At the r²SCAN level, AlRuW (P-62m, #189) shows a density of electronic states g(E) within roughly 0.4 eV on either side of the Fermi level of 0.662 states/eV per atom. According to HSE06, a two-dimensional structure of Hf2SeSTe2 (remark: doubtful: it includes the strain energy of another functional's geometry) has a ΔE_mix vs. isostructural 2D HfSeTe and 2D HfSTe of -2.890 meV atom⁻¹. At the r²SCAN level, the (10-10) facet of Fe2P-type Pd2Si (22.4 Å thin film) shows a WF of 4.73 eV. Measurements on Pd2Si (P-62m) find a work function of 5.1 eV (approximate mid-value of reported values). According to PBE+D3(BJ), a sheet of AuSbS2 (P4mm) (2 layers) has a ⟨dNN⟩ of 2.499 Å, a separation of the outermost nuclei along the surface normal of 5.096 Å and an average layer-to-layer distance of 3.803 Å. At the r2SCAN+D3(BJ) level, the (110) surface of 3C-SiC (F-43m) (7.7 Å film, hydrogen-capped) shows an IP of 5.33 eV. At the PBE level, the (11-20) facet of NaNCO (R3m, #160) (5.2 Å thin film) (remark: doubtful: it includes the strain energy of another functional's geometry) shows an E_surf of 0.20 J/m2. According to PBE, the (11-20) facet of SnGe4C (P3m1, #156) (5.8 Å thin film) has a density of electronic states g(E) within roughly 0.2 eV on either side of the Fermi level of 0.271 states/eV per atom. At the PBEsol level, a C_N center in ZrN (P63/mmc, #194) (C doping level: 25%) shows a density of electronic states g(E) within roughly 0.4 eV on either side of the Fermi level of 0.275 states/eV per atom. According to PBE, ordered Hf0.5Zr0.5O2 (Pmmn, #59) has a heat of formation of -3.41 eV atom⁻¹. According to PBE, the (10-10) facet of wurtzite ZnO (P63mc, #186) (8.5 Å thin film) has an IP of 5.81 eV. As measured, it has an ionisation energy of 7.82 eV ((10-10) face). According to PBE, the (001) facet of ordered Ge0.5Si0.5O2 (P2/c, #13) (7.0 Å thin film) has a conduction band minimum below the vacuum level of 4.50 eV. At the PBE level, a neutral V_Ti center in TiZr2HfN2 (Amm2, #38) (calculated in a cell of 24 atoms) shows a mean outward relaxation of the nearest neighbours around the defect of 0.080 Å and a largest atomic shift in the host crystal of 0.165 Å.